Simulation summary

Crystal  Symmetry  Case  Method  Remark  Highest zone-center phonon frequency [cm⁻¹]  measured
CsRbLi₂BrCl₃  Cm  -  PET-MAD-S 1.6 (machine-learned potential)  without LO-TO splitting  366  -
CsPbBiCl₆  P312  -  PBEsol  without LO-TO splitting  239  -
SrAgPO₄  I4̄  -  PBEsol  without LO-TO splitting  985  -
CaLa2Ga3  P4/mmm  +2.4% uniaxial strain along [001]  r2SCAN  without LO-TO splitting  177  -
NbFe₂In  Fm3̄m  biaxial ε∥ = -1%, (110) plane  r2SCAN  without LO-TO splitting  273  -
Rb₃SO₄F  P4̄3m  -  HSE06  without LO-TO splitting  1101  -
Cs2LiYBr6  Fm-3m  -  PBEsol  without LO-TO splitting  228  -
PtPdSi₄  P4/mmm  at 5 GPa  HISS  without LO-TO splitting  450  -
CdZn₅S₆  Pmm2  -  r2SCAN  without LO-TO splitting  335  -
CdO  R3m  -  r2SCAN  without LO-TO splitting  465  CdO (rocksalt, Fm-3m): highest zone-centre phonon 262 cm⁻¹ (infrared measurements)
Al₂CS  P4̄m2  -  PET-OMat-S (machine-learned potential)  without LO-TO splitting  695  -
GaBr2I  P63/mmc  -1.5% biaxial strain in the (11-20) plane, other dimensions held  r2SCAN  without LO-TO splitting  205  -
L21 MnCu₂Sb  -  -  SevenNet-l3i5 (machine-learned potential)  without LO-TO splitting  147  -
Pb3Si5  R3m  -  r2SCAN  without LO-TO splitting  445  -
CaHN  I4mm  -  r2SCAN  without LO-TO splitting  3385  -
GePb₂Si₂C₄Sn  P1  -1% axial strain in the [001] direction  PBEsol  without LO-TO splitting  740  -
wurtzite-stannite Cu₂CdSiSe₄  -  strained +6.75% in shear between [100] and [001]  HSE06  without LO-TO splitting  430  -
FePt₂Cd  P4/mmm  -  PET-OMat-S (machine-learned potential)  without LO-TO splitting  242  -
SnO₂ (tin(IV) oxide)  C2/m  -  AM05  without LO-TO splitting  703  SnO2 (rutile, P42/mnm): highest zone-centre phonon 777 cm⁻¹ (single crystal, B2g mode)
Mo2CrMn3  R-3m  -0.5% biaxial strain in the (0001) plane  HSE06  without LO-TO splitting  300  -
Mo₆RhCu  Pm3̄  -  MACE-MPA-0 (machine-learned potential)  without LO-TO splitting  183  -
Ba3CaTa2O9  P-3m1  -  r2SCAN  without LO-TO splitting  827  -
Na₂Cs  P6₃/mmc  -  PBEsol  without LO-TO splitting  116  -
Y₂ScNa₃O₆  C2/m  -  r2SCAN  without LO-TO splitting  514  -